First-principles data

1. spinel CdCr2Se4 (Fd-3m): PBE calculated band gap 0.38 eV [measured: optical gap = 1.35 eV (spinel, 190 K, optical absorption edge)]
2. w-InN, (11-20) in-plane biaxial strain of -3.6%, no out-of-plane cell relaxation: MACE-MPA-0 (machine-learned potential) energy relative to the unstrained cell 36.34 meV/atom, mean in-plane stress, positive in tension -10.81 GPa
3. trigonal MgO8Zn7 (P3m1), (0001) plane strained biaxially by -3%: rigid-ion Morse (force field) energy relative to the unstrained cell 13.37 meV/atom, mean in-plane stress, positive in tension -6.394 GPa
4. orthorhombic N2OSi2 (Cmc21): PBE lattice constant a 8.963 Å, lattice constant b 5.549 Å, lattice constant c 4.897 Å, density 2.732 g/cm³, mean distance to the nearest neighbour 1.677 Å [measured: a = 8.872, b = 5.492, c = 4.849 Å (diffraction, on the paper's own axes), density = 2.81 g/cm³ (orthorhombic, theoretical density)]
5. tetragonal BaO6SrZr2 (P4/mmm): PBE lattice constant a 4.205 Å, lattice constant c 8.410 Å, density 5.621 g/cm³, mean distance to the nearest neighbour 2.267 Å, shortest distance from Zr to its first shell of neighbours 2.073 Å, longest distance from Zr to its first shell of neighbours 2.132 Å
6. bcc W: GFN1-xTB (tight binding) volume 17.1 Å³/atom [measured: volume = 15.85 Å³/atom (298 K, diffraction)]
7. triclinic MgNi6O8 (P-1): r2SCAN largest spin moment on one atom 0.590 μB
8. HfZrO4 (Cmmm): PET-OMat-S (machine-learned potential) volume 12.9 Å³/atom
9. orthorhombic NbO8Tl6V (Amm2), (001) in-plane biaxial strain of +1.6%, no out-of-plane cell relaxation: PET-OMAD-S (machine-learned potential) energy relative to the unstrained cell 1.688 meV/atom, mean in-plane stress, positive in tension 0.826 GPa
10. tetragonal Ba2HfO4 (I4/mmm): PBE density 7.169 g/cm³, mean distance to the nearest neighbour 2.272 Å, lattice constant a 4.193 Å, lattice constant c 13.62 Å, mean distance from the Hf site to its 6 nearest neighbours 2.102 Å
11. NiSnNb2O8 (C2/m), -0.5% biaxial strain in the (001) plane: PET-OMat-S (machine-learned potential) volume 14.1 Å³/atom
12. triclinic MnNaO2 (P-1), at p = 4.5 GPa: WC largest spin moment on one atom 3.539 μB [measured: MnNaO2 (P-1) at ambient pressure: ordered moment = 2.92 μB (for Mn, neutron powder diffraction)]
13. tetragonal CuSe (P4/nmm): r2SCAN density of states within about 0.2 eV of the Fermi level 0.676 states/eV per atom, mean Fermi velocity 4.518 10⁵ m/s
14. trigonal NbS2Se2Ta (P3m1), (0001) plane strained biaxially by +3%: r2SCAN calculated band gap 0.00 eV
15. L12 Pt3Ag (Pm-3m): PBEsol lowest optical phonon at the zone centre (negative if imaginary) 125.2 cm⁻¹
16. tetragonal Ba2HfO6Re (P4/mmm): PW91 volume 14.0 Å³/atom
17. hexagonal close-packed Ru, (0001) in-plane biaxial strain of +2%, no out-of-plane cell relaxation: PBEsol density of states within about 0.2 eV of the Fermi level 0.834 states/eV per atom, mean Fermi velocity 6.288 10⁵ m/s, energy relative to the unstrained cell 25.08 meV/atom, mean in-plane stress, positive in tension 14.66 GPa
18. ZrSiGe2 (Pmm2): LDA lowest optical phonon at the zone centre (negative if imaginary) -75.89 cm⁻¹
19. rhombohedral Hg4SeSnTe4 (R3m): PET-OMAD-S (machine-learned potential) formation energy -0.14 eV/atom
20. cubic MoTi (Pm-3m): WC density of states within about 0.2 eV of the Fermi level 1.765 states/eV per atom, mean Fermi velocity 4.176 10⁵ m/s
21. In4GaSc3N8 (P3m1): PBEsol formation energy -0.73 eV/atom
22. Na3Cl2I (P-3m1), +1.6% biaxial strain in the (0001) plane: PBEsol calculated smallest direct gap 2.941 eV
23. hexagonal BaZrSe3 (P63/mmc): PET-OMat-S (machine-learned potential) volume 29.0 Å³/atom
24. rhombohedral Bi2FeMnO6 (R3), (0001) plane strained biaxially by +1%: PBEsol lattice constant a 5.546 Å, lattice constant c 13.25 Å, density 8.819 g/cm³, mean distance to the nearest neighbour 2.028 Å, shortest distance from O to its first shell of neighbours 1.930 Å, longest distance from O to its first shell of neighbours 2.084 Å